Crystal  Symmetry  Theory  Result  measured
AgCu2AsS4  I-4, tetragonal  HSE06+D3  calculated direct band gap 1.29 eV; calculated SOC-corrected band gap 1.27 eV; mass per unit volume 4.80 g/cc; decomposition energy ΔEd (compound minus competing phases) 29 meV per atom  -
Ba4HfO6(11-20) surface  R-3c, rhombohedral  r²SCAN  ionization potential 3.6 eV  -
Na2La2Ti2GeO10  I4/mmm, tetragonal  r²SCAN  mass per unit volume 5.23 g/cc; decomposition energy ΔEd (compound minus competing phases) 19 meV per atom; E_coh 6.07 eV/atom  -
HgIn2Se3S  R-3m, rhombohedral  the study of doping limits (r²SCAN+rVV10, against HSE06's band edges)  VBM-referenced Fermi energy at the hole-doping limit 0.82 eV; CBM energy minus n-type Fermi-level pinning energy -0.99 eV  -
6H-SiC  -  evGW0  calculated Eg 3.4 eV  band gap = 3.0 eV (6H, UV-Vis-NIR transmission)
BaFe2B2  I4/mmm, tetragonal  r²SCAN  mass per unit volume 5.76 g/cc; E_coh 4.81 eV/atom; DOS(EF) 0.544 per eV per atom  -
Mo5PtGe2(110) surface  I4/mcm, tetragonal  r²SCAN  workfunction 4.5 eV  -
NaBa4SiS4  I-4, tetragonal  r²SCANh  total magnetic moment per atom 0.0 μ_B/atom  -